First-principles data

[DFT-HSE06] In₂Ge₂O₇ (P2₁/c): mass density = 5.718 g cm⁻³, average nearest-neighbor distance ⟨d_NN⟩ = 1.806 Å, unit cell dimension a = 4.955 Å, b = 10.49 Å, cell length c = 5.476 Å, lattice angle β of the conventional cell = 96.56 deg
[DFT-PBEsol] V₂CuAgO₄ (P6̄m2): mass density = 6.456 g cm⁻³, average nearest-neighbor distance ⟨d_NN⟩ = 1.961 Å, unit cell dimension a = 2.777 Å, cell length c = 12.99 Å, average distance from the V site to its 6 nearest neighbors = 1.961 Å
[r2SCAN+D3(BJ)] ZrSn₄S₄Se₆ (P3m1): mass density = 5.204 g cm⁻³, average nearest-neighbor distance ⟨d_NN⟩ = 2.639 Å, unit cell dimension a = 3.756 Å, cell length c = 30.51 Å, average distance from the Zr site to its 6 nearest neighbors = 2.633 Å
[DFT-r2SCAN] ZnPd (C2/m): mass density = 10.10 g cm⁻³, average nearest-neighbor distance ⟨d_NN⟩ = 2.612 Å, unit cell dimension a = 9.388 Å, b = 2.856 Å, cell length c = 4.399 Å, lattice angle β of the conventional cell = 106.8 deg
[DFT-r2SCAN] SrBaAsSbO₆ (Cm): mass density = 5.970 g cm⁻³, average nearest-neighbor distance ⟨d_NN⟩ = 2.038 Å, unit cell dimension a = 10.14 Å, b = 5.744 Å, cell length c = 5.913 Å, lattice angle β of the conventional cell = 123.3 deg
[DFT-r2SCAN] BNbO4 (I41/amd): mass density = 5.229 g cm⁻³, average nearest-neighbor distance ⟨d_NN⟩ = 1.564 Å, unit cell dimension a = 6.238 Å, cell length c = 5.474 Å, average distance from the Nb site to its 8 nearest neighbors = 2.074 Å; vs experimental value: density 5.27 g/cm³ (zircon type, X-ray density), a = 6.214, c = 5.476 Å (zircon type)
[DFT-HSE06] Cd₂KCsSPo₂ (Cm): mass density = 5.281 g cm⁻³, average nearest-neighbor distance ⟨d_NN⟩ = 2.865 Å, unit cell dimension a = 14.94 Å, b = 4.719 Å, cell length c = 8.881 Å, lattice angle β of the conventional cell = 121.8 deg
[DFT-r2SCAN] OsBa₂O₆ (P3̄m1): mass density = 7.243 g cm⁻³, average nearest-neighbor distance ⟨d_NN⟩ = 2.075 Å, unit cell dimension a = 5.689 Å, cell length c = 4.588 Å, average bond length from Ba to its 6 closest atoms = 2.857 Å
[DFT-r2SCAN] KHI₂ (I4/mcm): mass density = 3.489 g cm⁻³, average nearest-neighbor distance ⟨d_NN⟩ = 2.357 Å, unit cell dimension a = 8.045 Å, cell length c = 8.647 Å, average distance from the K site to its 8 nearest neighbors = 3.692 Å
[DFT-r2SCAN] SnCO₂Cl (C2/m): mass density = 3.609 g cm⁻³, average nearest-neighbor distance ⟨d_NN⟩ = 1.718 Å, unit cell dimension a = 6.071 Å, b = 6.158 Å, cell length c = 9.781 Å, lattice angle β of the conventional cell = 94.03 deg
[rVV10] Al₂N (R3̄m): mass density = 3.339 g cm⁻³, average nearest-neighbor distance ⟨d_NN⟩ = 2.074 Å, unit cell dimension a = 2.925 Å, cell length c = 27.37 Å, average distance from the Al site to its 3 nearest neighbors = 2.074 Å
[DFT-r2SCAN] Mn2Ga2Ge (P-3m1): mass density = 7.010 g cm⁻³, average nearest-neighbor distance ⟨d_NN⟩ = 2.502 Å, unit cell dimension a = 4.159 Å, cell length c = 5.090 Å, average distance from the Mn site to its 11 nearest neighbors = 2.620 Å
[DFT-r2SCAN] Si₅C (P3m1): mass density = 2.516 g cm⁻³, average nearest-neighbor distance ⟨d_NN⟩ = 2.130 Å, unit cell dimension a = 3.597 Å, cell length c = 8.976 Å, avg. 1NN shell distance (Si site) = 2.243 Å
[DFT-r2SCAN] Al₄PNSb₂ (Amm2): mass density = 3.894 g cm⁻³, average nearest-neighbor distance ⟨d_NN⟩ = 2.225 Å, unit cell dimension a = 3.827 Å, b = 7.856 Å, cell length c = 11.25 Å, avg. 1NN shell distance (Al site) = 2.247 Å
[DFT-r2SCAN] AgScBaTeSe₂ (Cmc2₁): mass density = 5.801 g cm⁻³, average nearest-neighbor distance ⟨d_NN⟩ = 2.749 Å, unit cell dimension a = 4.252 Å, b = 14.37 Å, cell length c = 10.79 Å, average bond length from Se to its 3 closest atoms = 2.684 Å
[DFT-r2SCAN] Ba2CaSe3 (P-3m1): mass density = 4.627 g cm⁻³, average nearest-neighbor distance ⟨d_NN⟩ = 3.175 Å, unit cell dimension a = 4.528 Å, cell length c = 11.15 Å, average distance from the Se site to its 6 nearest neighbors = 3.211 Å
[DFT-r2SCAN] Ga4S4TeSe (Imm2): mass density = 3.992 g cm⁻³, average nearest-neighbor distance ⟨d_NN⟩ = 2.326 Å, unit cell dimension a = 6.927 Å, b = 7.121 Å, cell length c = 10.35 Å, average distance from the Ga site to its 4 nearest neighbors = 2.360 Å
[DFT-r2SCAN] AuMn₃N (Pm3̄m) (remark: not the ground state): mass density = 9.609 g cm⁻³, average nearest-neighbor distance ⟨d_NN⟩ = 2.176 Å, unit cell dimension a = 4.019 Å, average distance from the Mn site to its 2 nearest neighbors = 2.010 Å; vs experimental value: a = 4.024 Å (295 K)
[DFT-r2SCAN] Cu2InGaTe4 (I-4): mass density = 5.921 g cm⁻³, average nearest-neighbor distance ⟨d_NN⟩ = 2.615 Å, unit cell dimension a = 6.130 Å, cell length c = 12.27 Å, average distance from the Te site to its 4 nearest neighbors = 2.659 Å
[DFT-r2SCAN] CoNb₃ (Pm3̄n): mass density = 8.678 g cm⁻³, average nearest-neighbor distance ⟨d_NN⟩ = 2.602 Å, unit cell dimension a = 5.056 Å, average distance from the Nb site to its 14 nearest neighbors = 2.938 Å
[DFT-PBEsol] Ga₂Zn₄Eu₅Ca (I4/mmm): mass density = 6.870 g cm⁻³, average nearest-neighbor distance ⟨d_NN⟩ = 3.152 Å, unit cell dimension a = 5.164 Å, cell length c = 21.77 Å, average bond length from Ca to its 8 closest atoms = 3.155 Å, average bond length from Eu to its 8 closest atoms = 3.156 Å
[DFT-r2SCAN] AuCu₄Lu (F4̄3m): mass density = 12.13 g cm⁻³, average nearest-neighbor distance ⟨d_NN⟩ = 2.610 Å, unit cell dimension a = 6.999 Å, average distance from the Cu site to its 6 nearest neighbors = 2.475 Å; vs experimental value: a = 7.051 Å (polycrystal, 295 K, powder X-ray diffraction)
[DFT-r2SCAN] Pd₂Ta (Immm): mass density = 14.02 g cm⁻³, average nearest-neighbor distance ⟨d_NN⟩ = 2.771 Å, unit cell dimension a = 2.891 Å, b = 3.821 Å, cell length c = 8.443 Å, average distance from the Ta site to its 12 nearest neighbors = 2.801 Å; vs experimental value: a = 2.896, b = 3.79, c = 8.397 Å (diffraction, on the paper's own axes)
[DFT-r2SCAN] ZrScSi₄ (F4̄3m): mass density = 4.512 g cm⁻³, average nearest-neighbor distance ⟨d_NN⟩ = 2.673 Å, unit cell dimension a = 7.152 Å, average distance from the Si site to its 6 nearest neighbors = 2.529 Å